Ba3Hf2MnO9 (P-3m1, no. 164), neutral Li interstitial, supercell of 30 atoms | r2SCAN+rVV10 (remark: doubtful) | computed largest gap near EF: 1.612 eV
TiMnIrGe (F-43m), neutral Ti vacancy, 32-atom cell | PBEsol0 | computed largest gap near EF: 1.240 eV | computed energy gap between occupied and unoccupied states: 1.240 eV
In3Al5P8 (R3m, no. 160), Sb dopant on a P site (site 1 of 8), 1 of 24 replaced | HSE06 | computed largest gap near EF: 1.414 eV | computed energy gap between occupied and unoccupied states: 1.414 eV
wurtzite GaN (P63mc, no. 186), Zr dopant on a Ga site, 1 of 18 replaced | PBEsol | computed largest gap near EF: 1.927 eV | computed energy gap between occupied and unoccupied states: 0.000 eV [experiment: undoped GaN (P63mc): band gap 3.44 eV (direct)]
SnAl2O4 (Ama2, no. 40), neutral Sn vacancy defect, supercell of 42 atoms | PBEsol | computed largest gap near EF: 2.639 eV | computed energy gap between occupied and unoccupied states: 0.880 eV
Sr3Al2P4 (C2/c, no. 15) | HSE06 | computed largest gap near EF: 1.972 eV | computed energy gap between occupied and unoccupied states: 1.972 eV
Cs2ScCl5 (P4/mmm), S substituting for Cl (6-fold site), 1 in 20 | HSE06 | computed largest gap near EF: 3.192 eV | computed energy gap between occupied and unoccupied states: 1.248 eV | total spin moment per cell: 1 μB | highest spin magnetic moment among all atomic sites: 0.499 μB
SrScPO (Pmc21, no. 26) | HSE06 | computed largest gap near EF: 2.221 eV | computed energy gap between occupied and unoccupied states: 2.221 eV
stibnite Sb2S3 (Pnma, no. 62), Mn dopant on a Sb site (5-fold site), 1 of 16 replaced | HSE06+D3(BJ) (remark: doubtful) | computed largest gap near EF: 0.759 eV [experiment: undoped Sb2S3 (orthorhombic stibnite, Pnma): band gap 1.7 eV (single crystal, optical absorption)]
Ga3AlAs4 (Pmm2, no. 25), Si dopant on a Ga site (site 2 of 2), 1 of 12 replaced | PBEsol | computed largest gap near EF: 0.678 eV | computed energy gap between occupied and unoccupied states: 0.000 eV [experiment: Ga0.75Al0.25As (alloy, F-43m): band gap 1.81 eV (film, 300 K, direct, reflectivity)]
cubic CdTe, Sn dopant on a Te site, 1 of 16 replaced | DD-r2SCANH | computed largest gap near EF: 0.436 eV | total spin moment per cell: 2 μB | highest spin magnetic moment among all atomic sites: 0.455 μB [experiment: undoped CdTe (F-43m): band gap 1.47 eV (direct)]
Ag3CuIn4Te8 (P-4, no. 81), Tl dopant on an In site (site 2 of 3), 1 of 8 replaced | PBE0-1/3 | computed largest gap near EF: 1.796 eV | computed energy gap between occupied and unoccupied states: 1.796 eV
CoTeBr (C2/m, no. 12) | HSE06 | computed largest gap near EF: 1.343 eV | computed energy gap between occupied and unoccupied states: 1.343 eV
SrYAuSe3 (Cmcm) | HSE06 | computed largest gap near EF: 2.007 eV | computed energy gap between occupied and unoccupied states: 2.007 eV
Na3LiWO5 (P-1, no. 2), neutral Na antisite on the Li site, supercell of 40 atoms | DD-PBE0 | computed largest gap near EF: 6.538 eV | computed energy gap between occupied and unoccupied states: 6.538 eV
CrPSe4 (P-1), neutral Li interstitial, 36-atom cell | LDA | computed largest gap near EF: 0.394 eV | computed energy gap between occupied and unoccupied states: 0.000 eV